Calculated properties

GGA-PBE run on Zn7S2Se5 in R3m finished: electron effective mass = 0.11 m₀
GGA-PBE run on greenockite (CdS) finished: V/N = 25.9 Å³ per atom [measured: volume 25.12 Å³/atom (diffraction)]
PET-OMat-S (machine-learned potential) run on Mo2SiGe3 in Pm, under biaxial strain of +2% in the (001) plane finished: V/N = 16.1 Å³ per atom
r2SCAN meta-GGA run on rock-salt RbF in Fm-3m finished: polycrystalline Poisson's ratio ν (Hill average) = 0.299, longitudinal sound velocity v_l (polycrystalline) = 3.595 km/s, isotropic aggregate V_S = 1.924 km/s, Θ_D (elastic) = 227.1 K [measured: Poisson's ratio 0.299 (NaCl structure, polycrystal, 298 K, Voigt-Reuss-Hill average of single-crystal constants, from single-crystal elastic constants), longitudinal speed of sound 3.42 km/s (rock salt, polycrystal), transverse speed of sound 1.82 km/s (rock salt, polycrystal), Debye temperature 215.1 K (rock salt, single crystal, 295 K, from elastic constants, Hill average of room-temperature elastic constants, ultrasonic pulse)]
DFT-LDA run on SnGe in P6_3mc, +1.2% [0001] uniaxial strain finished: DOS within ~0.2 eV of E_F = 0.034 states/eV per atom, energy relative to the unstrained structure = 1.447 meV/atom, uniaxial stress (+ tensile, − compressive) = 1.370 GPa
PET-MAD-S 1.6+D3(BJ) (machine-learned potential) run on NbTaCs2O6 in Pmm2, under biaxial strain of -3.6% in the (001) plane finished: V/N = 17.3 Å³ per atom
GGA-PBEsol run on NiCoGe4 in R-3m, -1% [0001] uniaxial strain finished: mean lateral strain ε_lat = 0.321 %
rev-vdW-DF2 run on Sn2OF2 in C2/m, biaxially strained by +1.6% in the (100) plane, cell otherwise fixed finished: energy relative to the unstrained structure = 0.721 meV/atom, ⟨σ_∥⟩ (tension positive) = 0.834 GPa